Computed values

Experiment gives SrFe2As2 (I4/mmm) a bulk modulus of 63.63 GPa (powder, 295 K, synchrotron X-ray diffraction in helium).
Q: What does DFT (r2SCAN) give for SrFe2As2 (space group I4/mmm)?
A: The bulk elastic modulus is 61 GPa.

Q: What does DFT (r2SCAN) give for the (001) surface of Y4Ga2O9 (space group P21/c)?
A: The γ_surf is 1.32 J m⁻².

Q: What does r2SCAN+U give for NiBO3 (space group R-3)?
A: The volume is 8.3 Å³/atom.

Q: What does DFT (r2SCAN) give for the (110) surface plane of MnIrB2 (space group Amm2)?
A: The γ_surf is 1.43 J m⁻².

Q: What does r2SCAN+rVV10 give for Se3S (space group C2)?
A: The calculated density is 4.25 g/cc, the decomposition energy (negative if stable) is 16 meV per atom and the atomization energy per atom is 2.78 eV per atom.

Task: estimate the DFT (r2SCAN) result for Fe3Al4 (space group C2/m).
Answer: vF (rms) 2.08 10⁵ m/s, ωp,a 1.71 eV, plasma frequency ωp along b 1.82 eV and c-axis plasma energy ħω_p 1.11 eV

Task: estimate the DFT (r2SCAN) result for TlTa8W6Si14N35 (space group P-6).
Answer: G 53 GPa and tensile modulus 134 GPa

Task: estimate the r2SCAN+rVV10 result for EuSb11As12Te35I (space group Cm) (remark: the magnetic order is undecided).
Answer: maximum local magnetic moment 6.78 μB, magnetisation μ0M 0.04 T and energy of the lowest non-ferromagnetic order relative to the ferromagnetic state 0.0 meV per magnetic atom

Task: estimate the revTPSS result for Ta3Re2 (space group I4/mmm).
Answer: net magnetization 0.00 μB/atom

Task: estimate the DFT (r2SCAN) result for the (30-32) surface plane of ErScNi (space group P-62m) (no spin).
Answer: WF 3.25 eV

Q: What does DFT (r2SCAN) give for Ca6HgSn2Te9 (space group P-31m)?
A: The volume is 32.3 Å³/atom.

Task: estimate the r2SCAN+rVV10 result for TlSc2S3 (space group P-3m1).
Answer: formation energy per atom -1.79 eV per atom

Experiment gives DyCu4Ag (F-43m) a saturation moment per atom of 1.47 μB (AuBe5 type, polycrystal, 4.2 K, extrapolated to infinite field, Faraday magnetization).
Q: What does DFT (r2SCAN) give for DyCu4Ag (space group F-43m) (remark: 4f moments left out)?
A: The net magnetization is 0.00 μB/atom.

Q: What does hybrid DFT (HSE06) give for La7YGa8O24 (space group R32)?
A: The volume is 11.7 Å³/atom.

Q: What does r2SCAN+rVV10 give for PbCd7Be8Te16 (space group P-4)?
A: The calculated bandgap is 0.89 eV.

Task: estimate the hybrid DFT (HSE06) result for TaAg3Po4 (space group P-43m).
Answer: calculated smallest direct gap 2.02 eV and calculated fundamental gap including spin–orbit effects 1.21 eV

Q: What does DFT (r2SCAN) give for the (11-1) surface plane of KBa7V4O16TeI (space group P1) (remark: may be polar)?
A: The γ_surf is 0.51 J m⁻².

Task: estimate the hybrid DFT (HSE06) result for Ca4HfC9 (space group Im-3m).
Answer: calculated bandgap 0.28 eV

Task: estimate the DFT (r2SCAN) result for Ni3Cu2Be4Bi (space group P4/nmm).
Answer: calculated density 7.62 g/cc, atomization energy per atom 4.18 eV per atom and density of states at the Fermi level 0.377 per eV per atom

Task: estimate the DFT (r2SCAN) result for interstitial H in LaNi4Rh (space group Cmmm) (remark: in a cell of 12 atoms).
Answer: binding energy for single-H insertion 0.23 eV and relaxation volume of one H interstitial 2.2 Å³

Task: estimate the r2SCAN+rVV10 result for Tl2HgCdInTa3O14 (space group C2/c).
Answer: calculated density 9.40 g/cc, decomposition energy (negative if stable) 12 meV per atom and atomization energy per atom 5.48 eV per atom

Q: What does r2SCAN+rVV10 give for SrBe4SnO7 (space group F-43m)?
A: The volume is 9.1 Å³/atom.

Q: What does r2SCAN+rVV10 give for LiAsTeO6 (space group P321)?
A: The formation energy per atom is -1.44 eV per atom.

Q: What does hybrid DFT (HSE06) give for MgZrN2 (space group R3m)?
A: The calculated smallest direct gap is 2.71 eV and the calculated fundamental gap including spin–orbit effects is 1.94 eV.